Calculations on Cu3FeGaRh3O9 (P3m1) with HSE06 hybrid DFT yield a calculated least direct gap of 1.72 eV, a density of 6.61 g/cm³ and an energy above competing phases of 40 meV/atom.
With r2SCAN meta-GGA, we obtain for Nb₃Mn₂Pd (I4₁/amd) a largest atomic moment of 3.38 μB, a magnetisation of 0.00 T, a size of the spin polarisation at Fermi level of 0.00 % and a lead of parallel spins over the best other order of -126 meV per magnetic atom.
With DFT (PBEsol), we obtain for PdBe₂ (Fd3̄m) a shear modulus of 64.1 GPa and a Young's modulus of 171 GPa.
Calculations on NaLiHgO₂ (P4/nmm) with HSE06 hybrid DFT yield a calculated band gap of 4.0 eV.
Calculations on a (110)-oriented Li₂CdGe surface (F4̄3m) with r²SCAN+D4 yield a surface energy of 0.7 J/m².
Calculations on TiV₄CrGa₂ (R3m) with r2SCAN meta-GGA yield a formation energy of -0.3 eV per atom.
Calculations on Cu₂VO₅ (P1̄) with HSE06 hybrid DFT yield a volume of 12 Å³ per atom.
With r²SCAN+rVV10, we obtain for SbB₂O₃(CO₃) (P6₃/mmc) a largest atomic moment of 0.21 μB, a magnetisation of 0.00 T and a lead of parallel spins over the best other order of -17 meV per magnetic atom.
Calculations on Ca₆Pd₅RhF₂₄ (Fmmm) with HSE06 hybrid DFT (remark: the magnetic order is undecided) yield a largest atomic moment of 0.66 μB, a magnetisation of 0.02 T and a lead of parallel spins over the best other order of 0.0 meV per magnetic atom.
With HSE06 hybrid DFT, we obtain for CdZnS2 (Pna21) a calculated least direct gap of 2.66 eV, a density of 4.45 g/cm³ and an energy above competing phases of 6 meV/atom.
With r2SCAN meta-GGA, we obtain for LiZn₃Ti₂V₂N₈ (P4̄) a volume of 12 Å³ per atom.
With r2SCAN meta-GGA, we obtain for LiBaLaIrO₆ (F4̄3m) a mass that the first step gives off as O2 of 0.9 %.
Calculations on Li6O2(O2) (C2/m) with r2SCAN meta-GGA yield a volume of 8 Å³ per atom.
Measurements on MoO3 (Pnma) find a volume of 12.69 Å³/atom (diffraction). Calculations on MoO₃ (Cmcm) (no spin) with r²SCAN+rVV10 yield a volume of 14 Å³ per atom.
With r2SCAN meta-GGA, we obtain for a (101)-oriented Fe₅Ga₃ surface (I4/mmm) a surface energy of 1.5 J/m².
With r²SCAN+rVV10, we obtain for Ag₂BiGeO₅ (P1̄) a volume of 14 Å³ per atom.